Ca3Cr2Si3O12 in Ia-3d / optB88-vdW / site-resolved spin magnetic moment of Cr 2.40 Bohr magnetons
cubic chromium monosilicide in P2₁3, cubic / PBE0 / site-resolved spin magnetic moment of Cr 2.96 Bohr magnetons
D8m Cr₅Si₃ / DFT (PBEsol) / site-resolved spin magnetic moment of Cr 0.00 Bohr magnetons / site-resolved spin magnetic moment of Si 0.00 Bohr magnetons
TlCr5Se8 in C2/m / r2SCAN+D4 / site-resolved spin magnetic moment of Cr 2.93 Bohr magnetons
orthorhombic chromium monoboride / DFT (r2SCAN) / site-resolved spin magnetic moment of Cr 0.59 Bohr magnetons
tetragonal Cr₅B₃ in I4/mcm, tetragonal / r2SCAN+D4 / site-resolved spin magnetic moment of Cr 0.00 Bohr magnetons
rutile chromium dioxide / vdW-DF-cx / site-resolved spin magnetic moment of Cr 1.73 Bohr magnetons
hexagonal chromium monohydride / RPBE / site-resolved spin magnetic moment of Cr 0.00 Bohr magnetons
CrSb2 in Pnnm / BLYP / site-resolved spin magnetic moment of Cr 2.72 Bohr magnetons [experimental value: ordered moment = 1.94 μB (marcasite, for Cr, neutron diffraction)]
orthorhombic chromous chloride in Pnnm, orthorhombic / HSE06+D3 (remark: D3 may have made this false) / site-resolved spin magnetic moment of Cr 3.42 Bohr magnetons [experimental value: ordered moment = 3.86 μB (distorted rutile, for Cr)]
Cr2N in P-31m / SCAN / site-resolved spin magnetic moment of Cr 1.91 Bohr magnetons
Sr3Cr2O8 in R-3m / HSEsol / site-resolved spin magnetic moment of Cr 0.74 Bohr magnetons